Simulation summary

compound; symmetry; case; method; remark; result; observed
TaSi₃C₂Ge₂; Pm, No. 6; +1.6% uniaxial strain along [100], other dimensions held; GGA-PBE; -; density of states N(E) averaged over approximately EF ± 0.2 eV 0.181 states/eV per atom; -
InGaN2; Pmn21; -1% uniaxial strain along [010]; GGA-PBE; -; mean atomic volume 13.7 Å3/atom; -
PbSe (lead selenide); Cmcm, No. 63; -; rev-vdW-DF2; doubtful: the k-points may have missed a band edge, or a crossing of bands; computed electronic band gap 0.73 eV; PbSe (phase not stated): band gap = 0.27 eV (bulk)
Ru4Ge3Si; R3; -1% biaxial strain in the (0001) plane; GGA-PBEsol; -; "total energy per atom referenced to zero strain 4.020 meV atom⁻¹; half-trace of the in-plane stress tensor (compression negative) -4.329 GPa"; -
WMoS₄; -; sheet, +0.75% uniaxial strain along a shortest lattice vector; GGA-PBE; -; electron effective mass m* 0.39 m₀; -
hexagonal cadmium sulfide; -; at 3 GPa; GGA-PBE; -; "lattice parameter a 4.130 angstrom; c-axis lattice parameter 6.726 angstrom; density 4.828 g/cc; average distance from each atom to its closest neighbor 2.526 angstrom; minimum distance from Cd to any other atom 2.526 angstrom"; "CdS (P63mc) at ambient pressure: density = 4.8 g/cm³ (Ag-activated scintillator); CdS (wurtzite, P63mc) at ambient pressure: a = 4.14, c = 6.75 Å"
CdZnW₂O₈; P2, No. 3; +1.6% biaxial strain in the (100) plane; GGA-PBE; -; mean atomic volume 12.5 Å3/atom; -
Ba2ZrTiO6; Fm-3m; -; GGA-PBE; -; ΔHf -3.19 eV/atom; -
Co2Ni2GeSi3; Pm; -0.5% biaxial strain in the (001) plane; vdW-DF; -; mean atomic volume 13.0 Å3/atom; -
In₂GaAlN₄; Cm, No. 8; -1% uniaxial strain along [100]; BLYP+D3(BJ); -; computed direct band gap 0.960 eV; -
Mg₂FeB₆; C2/m, No. 12; -; MACE-MPA-0 (machine-learned potential); -; bulk modulus B0 188 GPa; -
KGaSnO₄; P6₃, No. 173; -; GGA-PBEsol; -; "density 3.854 g/cc; average distance from each atom to its closest neighbor 1.992 angstrom; lattice parameter a 5.485 angstrom; c-axis lattice parameter 9.643 angstrom; average Sn-site bond length (4 nearest neighbors) 1.950 angstrom"; -
CuIn; Pm3̄m, No. 221; -; GGA-PBE; -; ΔHf 0.13 eV/atom; -
WTiV₂O₈; P2/m, No. 10; -; MACE-MPA-0 (machine-learned potential); -; bulk modulus B0 177 GPa; -
C11b Cr₂Al; -; +1% uniaxial strain along [110]; GGA-PBE; -; ⟨ε⊥⟩ -0.230 %; -
HfSi₃O₈; P3, No. 143; on the lattice of GeSi3O8; GGA-PBEsol; -; hole effective mass (harmonic mean over directions) 2.173 m₀; -
Sn2ZrTiO6; P4/mmm; -; GGA-PBEsol; -; "lattice parameter a 4.033 angstrom; c-axis lattice parameter 7.988 angstrom; density 6.038 g/cc; average distance from each atom to its closest neighbor 2.129 angstrom; minimum distance from Sn to any other atom 2.754 angstrom"; -
CsTlP₂S₆; Imm2, No. 44; +1.2% biaxial strain in the (100) plane; GGA-PBEsol; -; "lattice parameter a 7.060 angstrom; lattice parameter b 9.171 angstrom; c-axis lattice parameter 8.461 angstrom; density 3.587 g/cc; average distance from each atom to its closest neighbor 2.294 angstrom; minimum first-shell distance around S 1.981 angstrom"; -
TiNb₅W₂C₄; Pm, No. 6; -; GGA-PBEsol; -; "minimum first-shell distance around Nb 2.153 angstrom; d_max from Nb to its first coordination shell 2.207 angstrom"; -
Ga₇AlSb₈; Pmm2, No. 25; -; LDA; -; computed electronic band gap 0.22 eV; -
Sr₂NbWO₆; P4/m, No. 83; at 12 GPa; r²SCAN; -; "lattice parameter a 5.554 angstrom; c-axis lattice parameter 3.957 angstrom; density 7.455 g/cc; average distance from each atom to its closest neighbor 2.106 angstrom; minimum first-shell distance around O 1.970 angstrom; d_max from O to its first coordination shell 1.982 angstrom"; -
Au₂Ga₂SeTe₃; Fmm2, No. 42; -; PET-OMat-S (machine-learned potential); -; mean atomic volume 44.5 Å3/atom; -
Ge₂Si; P3̄m1, No. 164; -; r²SCAN; without LO-TO splitting; ω_max(Γ) 406 cm⁻¹; -
Al₂Ta; P6/mmm, No. 191; -; GGA-PBEsol; without LO-TO splitting; ω_max(Γ) 381 cm⁻¹; -
CoNi₃Cu₈; Pm3̄m, No. 221; -3.6% biaxial strain in the (110) plane; GGA-PBE; -; "density 7.603 g/cc; average distance from each atom to its closest neighbor 2.337 angstrom; minimum first-shell distance around Co 2.346 angstrom; d_max from Co to its first coordination shell 2.403 angstrom; ε⊥ (normal to the (110) plane) 4.764 %"; -
MgSn₃Cd₂O₆; P4mm, No. 99; at 4.5 GPa; r²SCAN; doubtful: the gap is so narrow that the bands may be inverted; hole effective mass (harmonic mean over directions) 0.648 m₀; -
W3ZrS4Se4; P3m1; -; PBE+D3(BJ); -; "density 7.719 g/cc; average distance from each atom to its closest neighbor 2.497 angstrom; lattice parameter a 3.295 angstrom; c-axis lattice parameter 24.87 angstrom; average Zr-site bond length (6 nearest neighbors) 2.571 angstrom"; -
TiVCSn; P3m1, No. 156; on the lattice of GeVCSn; GGA-PBEsol; -; "density of states N(E) averaged over approximately EF ± 0.2 eV 0.786 states/eV per atom; mean carrier speed at the Fermi energy 1.461 10⁵ m/s"; -
α-quartz GeO2; P3221; +2% biaxial strain in the (10-10) plane; HSE06@PBE; -; computed direct band gap 5.034 eV; unstrained GeO2 (hexagonal, quartz type, P3121): band gap = 6.6 eV
Tb10Mn6In3Al; R3; -; GGA-PBE; -; mean atomic volume 24.2 Å3/atom; -
GaN (gallium nitride); P6̄m2, No. 187; -; rev-vdW-DF2; -; mean atomic volume 13.6 Å3/atom; GaN (P63mc): volume = 11.52 Å³/atom (diffraction)
SiSnO4; Cmmm; -; TASK; -; electron effective mass m* 0.32 m₀; -